Computed values

Ga₂SeS (R3m), 2D form, 3 layers | HSE06@PBE | calculated smallest direct gap 2.120 eV
Ca₂AuAgSb₄ (P4̄m2) | PW91 | density of states within about 0.4 eV of the Fermi level 0.486 states/eV per atom
Al (Fm-3m), (111) surface, 9.2 Å film | WC | density of states within about 0.2 eV of the Fermi level 0.454 states/eV per atom
Zn₅S₄Te(100) surface (I4̄m2), 7.9 Å film | DFT (PBEsol) | ionization potential 5.13 eV
Ti₂SiSn (Pmn2₁) | PET-MAD-S 1.6 (machine-learned potential) | shear modulus (Hill average) 45.40 GPa | Young's modulus (Hill average) 119.8 GPa
K₃Na₃B₂S₆ (P1̄), Sb_S (site 2 of 3), 1 in 12 | HSE06@PBE | calculated gap between filled and empty levels 1.240 eV | net spin moment of the cell 1 μB | largest spin moment on one atom 0.274 μB
InGaAl₂N₄ (P4̄2m) | DFT (r2SCAN) | lattice constant a 4.558 Å | lattice constant c 4.554 Å
Sb2Cl3I3 (P31m) | DFT (LDA) | formation energy -0.86 eV per atom
3R-tungsten disulphide, 2D form, 2 layers | HSE06@PBE (remark: doubtful) | ionization potential 5.41 eV [lab value: WS2 (R3m): ionisation energy 5.74 eV (film, 1 layer)]
YRu₂P₂ (I4/mmm) | DFT (PBEsol) | formation energy -1.12 eV per atom
CoCuAl(110) surface (F4̄3m), 5.8 Å film | PET-OMat-S (machine-learned potential) | surface energy 1.32 J/m²
Cd₅STe₄ (Cm), I_Te (site 2 of 4), 1 in 12 | hybrid DFT (HSE06) | calculated widest gap near the Fermi level 1.077 eV | calculated gap between filled and empty levels 0.000 eV
BaSrCa₈ (P4/m) | PET-OMat-S (machine-learned potential) | volume 45.3 Å³ per atom
3R-molybdenum(IV) sulfide (R3m) | DFT (LDA) | volume 16.8 Å³ per atom [lab value: volume 17.61 Å³/atom (diffraction)]
zinc-blende SiGe(110) surface, 3.9 Å film, hydrogen-capped | DFT (PBEsol) | distance between the film's outermost nuclei other than H 1.912 Å | shortest distance between two atoms other than H 2.377 Å
indium sesquioxide (In₂O₃) (C2/m) | DFT (PBE) | shortest distance between two atoms 2.067 Å